Computed values

* PtPdS₂ (I4₁22, tetragonal): r²SCAN cell volume per atom 18.8 Å3/atom
* Pt₂Hf₃SSe₉ (P3m1, trigonal), +1% uniaxial strain parallel to [1-100]: r²SCAN+rVV10 cell volume per atom 23.7 Å3/atom
* ZnGeS₃ (R-3, rhombohedral): GGA-PBEsol cell volume per atom 19.0 Å3/atom
* In₆AgBa (P4/mmm, tetragonal): PET-OMat-S (machine-learned potential) cell volume per atom 28.9 Å3/atom
* SnNi₄Zr (F-43m, cubic): HSE cell volume per atom 13.4 Å3/atom
* TiTaSiC₃ (P3m1, trigonal): HSE cell volume per atom 12.5 Å3/atom
* Sr₃CaS₄ (P4/mmm, tetragonal), biaxial ε∥ = -1.5%, (100) plane: CHGNet 0.3.0 (machine-learned potential) cell volume per atom 26.5 Å3/atom
* HgCd₂LaSi (I4mm, tetragonal): PET-OMat-S (machine-learned potential) cell volume per atom 23.9 Å3/atom
* ZrSSe (Pnma): LDA cell volume per atom 20.4 Å3/atom
* 1T-SiTe₂ (P-3m1, trigonal): SCAN+rVV10 cell volume per atom 27.9 Å3/atom
* SnGe₆C (Cm, monoclinic): GGA-PBEsol cell volume per atom 20.8 Å3/atom
* NbMo₂ZrN₄ (P4/mmm, tetragonal): r²SCAN cell volume per atom 10.7 Å3/atom
* VAgO₃ (Cm, monoclinic): GGA-PBEsol cell volume per atom 17.8 Å3/atom [expt.: VAgO3 (C2/c): volume 14.08 Å³/atom (diffraction)]
* AuCuO₂ (R-3m, rhombohedral): MACE-MPA-0 (machine-learned potential) cell volume per atom 14.6 Å3/atom
* KCd2InTe4 (I-42m): MACE-MPA-0 (machine-learned potential) cell volume per atom 40.2 Å3/atom
* Ir₄NiCo (P4/mmm, tetragonal): GGA-PBEsol cell volume per atom 12.9 Å3/atom
* AlGa₅Sb₆ (R3, rhombohedral): GGA-PBEsol cell volume per atom 28.6 Å3/atom
* IrSbP (P2₁/c, monoclinic), biaxial ε∥ = +1.5%, (001) plane: SevenNet-0 (machine-learned potential) cell volume per atom 19.4 Å3/atom
* Mg3Cu4S5Se2 (R3m): GGA-PBEsol cell volume per atom 19.9 Å3/atom
* PdNiP (P-62m): GGA-PBEsol cell volume per atom 12.2 Å3/atom
* In₂Al₃As₅ (Imm2, orthorhombic): GGA-PBEsol cell volume per atom 24.8 Å3/atom
* Mg₄SrBa (F-43m, cubic): GGA-PBEsol cell volume per atom 31.6 Å3/atom
* BaAgBi (P-6m2): LDA cell volume per atom 31.4 Å3/atom [expt.: BaAgBi (P63/mmc): volume 32.17 Å³/atom (293 K, diffraction)]
* Cd5PbSSe5 (R3): PET-MAD-S 1.6 (machine-learned potential) cell volume per atom 29.7 Å3/atom
* WSnS2Te2 (C2): r²SCAN cell volume per atom 38.0 Å3/atom
* ilmenite-type ZnSiO₃: GGA-PBEsol cell volume per atom 9.0 Å3/atom [expt.: ZnSiO3 (C2/c): volume 11.05 Å³/atom (diffraction)]
* NaICl₆ (R-3, rhombohedral): r²SCAN-L cell volume per atom 27.0 Å3/atom
* stannite CdCu₂SiTe₄ (I-42m, tetragonal): SCAN cell volume per atom 27.5 Å3/atom
* Y₂LiC₃O₉F (P-6m2, hexagonal): GGA-PBEsol cell volume per atom 10.3 Å3/atom
* NiP (Cmcm, orthorhombic): SevenNet-l3i5 (machine-learned potential) (remark: doubtful: it relaxed to a cell whose proportions differ from the given one's by over 8%) cell volume per atom 12.2 Å3/atom [expt.: NiP (Pbca): volume 12.72 Å³/atom (diffraction)]
* GeSi₃ (P3m1, trigonal): Tersoff (force field) cell volume per atom 20.6 Å3/atom
* Pb₄SrSeS₄ (Imm2, orthorhombic): HSE cell volume per atom 27.4 Å3/atom